{"formula": "Sc2NiIn", "sg": "P4/mmm", "case": "neutral C_{i} defect, 32-atom cell", "xc": "SOGGA11", "DOS near EF (about ±0.4 eV) [states/eV per atom]": 0.588}
{"formula": "RbLiZnO2", "sg": "C2/m", "case": "(100) face, 14.3 Å film", "xc": "HSE06 hybrid DFT", "calculated Eg (direct) [eV]": 2.790}
{"formula": "ordered HgSn0.5Si0.5As2", "sg": "I-4", "case": "(100) face, 15.0 Å film", "xc": "HISS", "remark": "doubtful: it includes the strain energy of another functional's geometry", "surface energy [J/m2]": 0.66}
{"formula": "NaZrS2", "sg": "R-3m", "xc": "r²SCAN+SOC", "cell volume per atom [Å3/atom]": 19.8}
{"formula": "Sr4RhAg2", "case": "(110) film, about 13 Å thick (on the ordered crystal's own axes), with Na for the outermost Sr", "xc": "DFT (PBEsol)", "DOS near EF (about ±0.2 eV) [states/eV per atom]": 0.627}
{"formula": "Pb4Cd3SnSe8", "sg": "Pm", "xc": "DFT (PBEsol)", "calculated HOMO-LUMO energy gap ΔEHL [eV]": 0.093, "calculated width of the largest electronic gap close to EF [eV]": 0.258}
{"formula": "PdAu2Cu2Zn2", "sg": "C2/m", "xc": "r2SCAN meta-GGA", "lattice parameter a [Å]": 8.537, "b-axis lattice constant [Å]": 3.723, "lattice parameter c [Å]": 6.400}
{"formula": "La2Zn2Al3", "sg": "Cmcm", "case": "Y_{La} defect (12-fold site), 25% Y", "xc": "DFT (PBEsol)", "DOS near EF (about ±0.4 eV) [states/eV per atom]": 0.572}
{"formula": "Pt7PdGe2Si6", "sg": "Pm", "case": "neutral V_{Pt} defect (site 2 of 7), 32-atom cell, from the pure elements", "xc": "DFT (PBEsol)", "E_f [eV]": 2.25}
{"formula": "Y2ScAlO6", "sg": "P21/c", "xc": "HSE06 hybrid DFT", "lattice parameter a [Å]": 5.283, "b-axis lattice constant [Å]": 5.536, "lattice parameter c [Å]": 9.250}
{"formula": "Ca2MgPAs", "sg": "Cmc21", "xc": "HSE06 hybrid DFT", "calculated Eg (direct) [eV]": 2.230}
{"formula": "ordered Tl2S0.5Se0.5", "sg": "P-1", "xc": "DFT (PBEsol)", "bulk modulus [GPa]": 21}
{"formula": "B4As3P", "sg": "P63mc", "xc": "r²SCAN+D4", "average electron effective mass [m_e]": 0.31}
{"formula": "TaWS3Se", "sg": "Pm", "case": "Cl_{S} defect (site 6 of 6), 1 in 12", "xc": "r²SCAN+D3(BJ)", "remark": "doubtful: the cells may differ in a second way, such as a distortion that only some of them made, so their differences needn't come from the stated change", "DOS near EF (about ±0.4 eV) [states/eV per atom]": 0.329}
{"formula": "Ca2RhNi3Sb4", "sg": "C222", "xc": "r2SCAN meta-GGA", "remark": "doubtful: the k-mesh, or the interpolation on it, may be too coarse", "lattice parameter a [Å]": 6.270, "b-axis lattice constant [Å]": 6.334}
{"formula": "ErCo2Si2", "sg": "I4/mmm", "xc": "r2SCAN meta-GGA", "magnetic moment per atom [μB/atom]": 0.54}
{"formula": "SrZn2", "sg": "P63/mmc", "case": "(10-10) face, 5.0 Å film", "xc": "r2SCAN meta-GGA", "workfunction [eV]": 2.44}
{"formula": "Pd4Au3", "sg": "Immm", "case": "(010) surface, 7.9 Å film", "xc": "r2SCAN meta-GGA", "surface energy [J/m2]": 1.54}
{"formula": "Ti2ZnAl3", "sg": "P63/mmc", "case": "(10-10) face, 4.4 Å film", "xc": "DFT (PBEsol)", "surface energy [J/m2]": 1.76}
{"formula": "Hf2CSb", "sg": "R-3m", "case": "(11-20) face, 6.8 Å film", "xc": "SOGGA", "remark": "doubtful: it includes the strain energy of another functional's geometry", "surface energy [J/m2]": 2.07}
{"formula": "W2RuNi", "sg": "I4/mmm", "xc": "DFT (PBEsol)", "DOS near EF (about ±0.2 eV) [states/eV per atom]": 0.476, "mean Fermi speed [10⁵ m/s]": 6.371, "Voigt–Reuss–Hill shear modulus [GPa]": 139.1, "E_Hill [GPa]": 363.0, "C11 [GPa]": 409.9, "C12 [GPa]": 297.5}
{"formula": "NiAl2O4", "sg": "Imma", "case": "neutral V_{O} defect (next to 2 Al and 2 Ni), 28-atom cell", "xc": "r2SCAN meta-GGA", "cell spin magnetic moment [Bohr magnetons]": 8, "highest spin magnetic moment among all atomic sites [Bohr magnetons]": 1.642}
{"formula": "CoAl5", "sg": "I4/mcm", "case": "Mn_{Co} defect, 1 in 4", "xc": "MS1", "remark": "doubtful: it includes the strain energy of another functional's geometry", "substitutional energy [eV]": 1.25}
{"formula": "ordered In0.25Ga0.5Al0.25P", "sg": "I-4", "case": "Cd_{Al} defect, 1 in 4", "xc": "optB88-vdW", "remark": "doubtful: it includes the strain energy of another functional's geometry", "substitutional energy [eV]": 2.01}
{"formula": "HfNb4N5", "sg": "I4/m", "case": "(100) surface, 7.0 Å film", "xc": "HISS", "remark": "doubtful: it includes the strain energy of another functional's geometry", "surface energy [J/m2]": 2.09}
{"formula": "BaSrSi", "sg": "F-43m", "xc": "r2SCAN meta-GGA", "calculated Eg (direct) [eV]": 0.358}
{"formula": "ordered Cs0.5Na0.5PbBr3", "sg": "R3", "case": "neutral V_{Pb} defect (site 2 of 2), 40-atom cell", "xc": "DFT (PBEsol)", "remark": "doubtful", "cell spin magnetic moment [Bohr magnetons]": 0.395, "highest spin magnetic moment among all atomic sites [Bohr magnetons]": 0.043}
{"formula": "PbSnSe2", "sg": "R3m", "case": "sheet, 4 layers", "xc": "r²SCAN+rVV10", "remark": "doubtful", "workfunction [eV]": 5.50}
{"formula": "β-Ti3Au", "case": "Ir_{Au} defect, 1 in 8", "xc": "WC", "remark": "doubtful: it includes the strain energy of another functional's geometry", "substitutional energy [eV]": -0.79}
{"formula": "ZnPS3", "sg": "R-3", "case": "O substituting for S, 1 in 24", "xc": "HSE06+D3(BJ)", "calculated width of the largest electronic gap close to EF [eV]": 3.274, "calculated HOMO-LUMO energy gap ΔEHL [eV]": 3.274, "expt.": "undoped ZnPS3 (C2/m): band gap 3.5 eV"}
{"formula": "SrMgGe3", "sg": "Cmcm", "case": "(001) face, 6.1 Å film", "xc": "r2SCAN meta-GGA", "remark": "doubtful", "DOS near EF (about ±0.2 eV) [states/eV per atom]": 0.363}
{"formula": "CrMo2WPt4Pd4", "sg": "Pmm2", "xc": "WC", "calculated band-gap energy [eV]": 0.00}